DFT results

Compound & Symmetry & Case & Theory & Remark & Result & experiment \\
\hline
ErVO4 & I41/amd & - & optB88-vdW & - & modulus of elasticity in shear (isotropic) 53.9 GPa; isotropic modulus of elasticity E 144 GPa; polycrystalline Poisson's ratio ν 0.333; second-order elastic constant C$_{11}$ 264 GPa; second-order elastic constant C$_{12}$ 53.2 GPa; second-order elastic constant C$_{13}$ 88.9 GPa & C11 = 256.6 GPa (Brillouin scattering), C12 = 53 GPa (Brillouin scattering), C13 = 79 GPa (Brillouin scattering) \\
GaMnFe$_{2}$ & No. 225 & - & r²SCAN+rVV10 & - & computed energy gap 0.0 eV & - \\
EuLi$_{2}$GeS$_{4}$ & No. 121 & - & BLYP & - & average volume per atom 22 Å³/atom & - \\
SmK$_{3}$As$_{2}$S$_{8}$ & No. 15 & at the r2SCAN+rVV10 geometry & HSE06 & 4f levels left out & computed energy gap 2.8 eV & band gap = 2.2 eV (UV/vis/NIR spectroscopy) \\
magnesium gallium sulfide & No. 15 & - & r²SCAN0 & - & unit-cell parameter a 12.806 Å; length of lattice vector b 22.555 Å; cell parameter along the c axis 6.387 Å; interaxial angle β 108.49 ° & - \\
B1 rubidium bromide & - & - & HSE06+D3 & - & electronic contribution to the dielectric constant 2.46 & electronic permittivity = 2.3 (square of refractive index) \\
tetragonal scheelite bismuth orthovanadate & - & - & SCAN & - & computed energy gap 2.5 eV & - \\
CoP3 & Im-3 & - & r²SCAN+rVV10 & - & average volume per atom 14 Å³/atom & volume = 14.33 Å³/atom (diffraction) \\
NiCeC$_{2}$ & No. 38 & - & vdW-DF2 & - & total magnetic moment per atom 0.3 μB per atom & - \\
rubidium iron molybdate & No. 164 & - & PBE+D3 & D3 may have made this false & highest zone-center phonon frequency with LO-TO splitting 934 cm-1 & - \\
α-calcium dihydride & - & - & PET-OMATPES (a learned potential that was trained on r²SCAN), at its own relaxed structure and not DFT's & - & average volume per atom 12 Å³/atom & volume = 11.98 Å³/atom (diffraction) \\
RhHo & No. 221 & - & OFR2 & - & average volume per atom 19 Å³/atom & volume = 19.44 Å³/atom (diffraction) \\
bixbyite indium sesquioxide & - & r²SCAN-relaxed geometry & HSE06 & on the structure from r²SCAN, of the electrons alone, at long wavelengths & optical index n 2.01; birefringence 0.000 & refractive index = 2.043 (single crystal, at 800 nm) \\
PbVO$_{5}$SeF & No. 61 & r²SCAN-relaxed geometry & LC-ωPBE & - & computed energy gap 9.3 eV & PbVO5SeF (orthorhombic): band gap = 2.69 eV \\
A15 Nb3Al & Pm-3n & - & RPBE & - & μ$_{spin}$(Nb) 0.00 Bohr magnetons & - \\
B2 AuTm & - & - & vdW-DF3-opt2 & - & unit-cell parameter a 3.516 Å & a = 3.516 Å (CsCl type, 298 K) \\